We ran LDA on the monoclinic intermetallic MgSn2 (110) surface (#12) (6.1 Å film) and found that its electronic DOS in a window of about ±0.2 eV centered on the Fermi energy is 0.325 states/eV per atom. We ran OFR2 on a neutral As-on-Sb antisite defect (site 1 of 4) in monoclinic In8P3AsSb4 (#6) (32-atom cell, from the pure elements) (remark: doubtful: it includes the strain energy of another functional's geometry) and found that its energy of formation is -0.27 eV. When tetragonal intermetallic Co2NiCu2 (#107) is calculated with PBEsol, the transverse sound velocity v_t of the polycrystalline aggregate is 3.041 km s⁻¹ and the Debye temperature derived from elastic moduli is 458.5 K. When hexagonal intermetallic La3RhAg2In3 (#189) is calculated with r2SCAN+SOC (remark: doubtful: it includes the strain energy of another functional's geometry), the ΔH_f is -0.60 eV atom⁻¹. When a (110)-oriented slab of intermetallic Nb2IrPd (about 8 Å thick) is calculated with HSE06, the calculated E_gap is 0.00 eV. When an In substitutional on Hg in tetragonal HgSe (mercury selenide) (#136) (1 in 16) is calculated with r2SCAN, the a is 7.558 angstrom, the cell length c is 4.401 angstrom, the average distance from the dopant site to its 4 nearest neighbors is 2.636 angstrom and the change in average atomic volume is 0.865 %. When the orthorhombic HgCuSI (010) surface (#33) (8.3 Å film) is calculated with r2SCAN, the calculated E_gap is 1.27 eV. When a neutral Ga-on-Zn antisite defect in triclinic intermetallic Mg3ZnGa4 (#2) (32-atom cell) is calculated with r2SCAN, the average outward movement of the atoms coordinating the defect site is 0.074 angstrom and the maximum change in position of a host atom is 0.363 angstrom. We ran r2SCAN+rVV10 on the (100) surface plane of monoclinic IrSi (iridium silicide) (#14) (16.8 Å film) and found that its electronic DOS in a window of about ±0.2 eV centered on the Fermi energy is 0.314 states/eV per atom. When tetragonal CsHBr2 (#140) is calculated with WC, the C44 is 5.51 GPa, the maximum zone-centre phonon frequency ω_max of the modelled cell is 1133 cm-1, the Poisson's ratio (Voigt–Reuss–Hill average) is 0.297, the v_L (polycrystal) is 2.306 km s⁻¹, the transverse sound velocity v_t of the polycrystalline aggregate is 1.239 km s⁻¹ and the Debye temperature derived from elastic moduli is 128.1 K. Measurements on TiPd (Pm-3m) find a volume of 16.08 Å³/atom (diffraction). When B19 TiPd (Pmma) is calculated with PET-OMat-S (machine-learned potential), the V/N is 15.7 A^3/atom. When neutral N in an interstitial position in monoclinic Ir (#12) (27-atom cell, from the pure elements) is calculated with r2SCAN+SOC (remark: doubtful: it includes the strain energy of another functional's geometry), the energy of formation is 3.17 eV. When tetragonal TaPd9Sb2 (tantalum palladium antimonide) (#123) is calculated with HSE06, the electronic DOS in a window of about ±0.4 eV centered on the Fermi energy is 0.395 states/eV per atom. When a neutral Al vacancy (site 2 of 3) in Zr2NiAl8 (P4/mmm) (33-atom cell, from the pure elements) is calculated with PBEsol, the energy of formation is 1.32 eV. When Zn substituting for Ga (site 2 of 3) in Ga6AlSb7 (Imm2) (1 in 12) is calculated with HSE06, the calculated widest DOS gap near the Fermi level E_F is 0.787 eV and the calculated HOMO-LUMO gap is 0.000 eV. When a neutral Ba-site vacancy in trigonal intermetallic BaCaZn2Sn2 (#164) (24-atom cell) is calculated with OFR2 (remark: doubtful), the electronic DOS in a window of about ±0.4 eV centered on the Fermi energy is 0.406 states/eV per atom. When CoAu5Sn2 (Pm) is calculated with HISS, the magnetic moment is 0.23 Bohr magnetons per atom. When neutral F in an interstitial position in monoclinic Sr2GeO4 (#11) (28-atom cell) is calculated with r2SCAN, the maximum change in position of a host atom is 0.761 angstrom. We ran MACE-MPA-0 (machine-learned potential) on the tetragonal intermetallic Co8Au (001) surface (#139) (5.3 Å film) and found that its surface energy γ is 2.23 J/m2. We ran r2SCAN+D4 on a neutral As-on-In antisite defect (site 1 of 2) in trigonal Ga2InN2As (#156) (48-atom cell) and found that its maximum atom-resolved spin moment is 0.000 μB. We ran HSE06 on the (110) surface of V4Mo4Cr (I4/mmm) (6.4 Å film) and found that its calculated E_gap is 0.00 eV. In the lab, undoped Sc2Se3 (Fddd) shows a band gap of 2.13 eV. We ran r2SCAN+rVV10 on a neutral Sc-site vacancy (site 1 of 2) in monoclinic Sc2Se3 (scandium selenide) (#15) (30-atom cell) and found that its calculated widest DOS gap near the Fermi level E_F is 1.046 eV and its calculated HOMO-LUMO gap is 0.000 eV. We ran r2SCAN on neutral H in an interstitial position in orthorhombic intermetallic Au5Ag (#38) (36-atom cell, Ag-rich) and found that its energy of formation is 0.82 eV. We ran HSE06 on a Li substitutional on Mg in monoclinic MgCdZn4O6 (magnesium cadmium zinc oxide) (#6) (1 in 4) (remark: doubtful: it includes the strain energy of another functional's geometry) and found that its energy of substitution is 4.06 eV.